Simulation summary

MgIrZn (space group Imma)
functional: rSCAN
D(E) averaged from about 0.2 eV below to about 0.2 eV above EF: 0.520 states/eV per atom

rhombohedral Ga4Al3NP6 (space group R3m)
functional: PET-MAD-S 1.6 (machine-learned potential)
polycrystalline shear modulus in the Voigt-Reuss-Hill approximation: 47.92 GPa
E_Hill: 121.8 GPa
C11: 152.8 GPa
C12: 63.98 GPa
C13: 43.72 GPa
C33: 191.1 GPa

monoclinic TeO2 (space group C2)
functional: r2SCAN
calculated E_gap: 3.50 eV
experiment: TeO2 (P41212): band gap 3.58 eV (powder, 295 K, diffuse reflectance)

cubic ZrRuIrAl (space group F-43m)
functional: PBEsol
volume per atom: 15.3 Å3/atom

MnRh2Sn (space group I4/mmm)
functional: rev-vdW-DF2
volume per atom: 15.2 Å3/atom
experiment: MnRh2Sn (Fm-3m): volume 15.27 Å³/atom (diffraction)

rhombohedral K3AuC4N4 (space group R3c)
functional: PET-OMat-S (machine-learned potential)
remark: without LO-TO splitting
highest Γ-point phonon frequency: 2115 cm⁻¹

trigonal TaWS3Te (space group P3m1), +2% [1-100] uniaxial strain
functional: rVV10
remark: without LO-TO splitting
highest Γ-point phonon frequency: 374 cm⁻¹

chalcopyrite ZnSnAs2 (space group I-42d), -1% biaxial strain in the (001) plane
functional: optPBE-vdW
E_strained − E_unstrained: 1.358 meV per atom
mean in-plane stress σ∥ (positive = tensile): -0.797 GPa